silver selenide (Ag2Se) [Cmce, #64] by r2SCAN meta-GGA -> mean atomic volume 21 Å³ per atom; vs experiment: Ag2Se (P212121): volume 19.80 Å³/atom (diffraction)